PdCuSn$_{2}$ in Pnnm, orthorhombic, with the lattice vectors of AuCuSn$_{2}$ | DFT (PBEsol) | mean distance to the nearest neighbour 2.689 Å | mean distance from the Pd site to its 8 nearest neighbours 2.745 Å
monoclinic In$_{2}$Ge$_{2}$O$_{7}$, ε$_{biax}$ = +1.2% in the (010) plane | DFT (PBE) | lattice constant a 6.846 Å | lattice constant b 8.841 Å | lattice constant c 5.069 Å | density 5.398 g/cm³ | mean distance to the nearest neighbour 1.841 Å | shortest distance from Ge to its first shell of neighbours 1.749 Å; vs experimental value: In2Ge2O7 (C2/m): a = 6.647, b = 8.773, c = 4.918 Å (300 K, X-ray diffraction, on the paper's own axes)
infinite-layer CaCoO$_{2}$ in P4/mmm, tetragonal, -0.8% axial strain in the [100] direction | BLYP+U | density of states at the Fermi level 0.291 states/eV per atom | mean Fermi velocity 4.090 10⁵ m/s | spin polarisation near the Fermi level -64.46 % | largest spin moment on one atom 2.381 μB
ZrZn$_{2}$In in P4/mmm, tetragonal | DFT (PBE) | formation energy -0.30 eV/atom
Ga4AlAs2Sb3 in R3m | DFT (PBE) | formation energy -0.22 eV/atom
Pt$_{2}$CuAl$_{6}$ in P$\bar{3}$m1, trigonal | TPSS | density of states within about 0.2 eV of the Fermi level 0.337 states/eV per atom
ordered Hf$_{0.4}$Zr$_{0.6}$O$_{2}$ in I4/mmm, tetragonal, ε$_{biax}$ = +3.6% in the (001) plane | mBJ | calculated smallest direct gap 4.067 eV
4H-Ge | PBE+rVV10L (remark: without LO-TO splitting) | highest zone-center phonon frequency 274 cm-1; vs experimental value: Ge (diamond, Fd-3m): highest zone-centre phonon = 300.7 cm⁻¹ (single crystal, 298 K, Raman scattering)
VCoB2 in I-4m2, at 5 GPa | DFT (PBEsol) | volume 8.1 Å³/atom
Ca$_{2}$FeCoO$_{6}$ in Fm$\bar{3}$m, cubic | r2SCAN meta-GGA | density of states within about 0.2 eV of the Fermi level 0.389 states/eV per atom | spin polarisation near the Fermi level -65.59 % | largest spin moment on one atom 2.951 μB
SiGe3 in P3m1, -1.5% biaxial strain in the (0001) plane | DFT-LDA | strain normal to the (0001) plane 0.528 %
HfZrFe$_{2}$Al$_{2}$ in P$\bar{6}$2m, hexagonal | DFT (PBE) | net magnetic moment 0.00 μB/atom